DFT results

formula & space group & system & theory & calculated E$_{gap}$ [eV] & measured \\
\hline
trigonal CrAgRb$_2$I$_6$ & P-3m1 & without spin polarization & LAK & 0.0 & - \\
GaAl4P4As & R3m & - & revPBE0 & 2.8 & - \\
tetragonal HgBaAsF & P4/nmm & - & HSE & 0.3 & - \\
tetragonal SnTiBa$_2$S$_6$ & P4mm & -0.8% equibiaxial strain in (001) & HSE12s & 0.6 & - \\
trigonal ordered In$_{0.5}$Ga$_{0.5}$P & P3m1 & - & r2SCANh & 1.4 & In0.5Ga0.5P (alloy, F-43m): band gap 1.9 eV (295 K) \\
Y2ScInN4 & Pmmm & - & GGA-PBEsol & 0.6 & - \\
monoclinic RuTa$_2$ & C2/m & - & TM & 0.0 & - \\
tetragonal AlKSiO$_4$ & I-4 & -0.5% equibiaxial strain in (001) & mBJ & 7.9 & - \\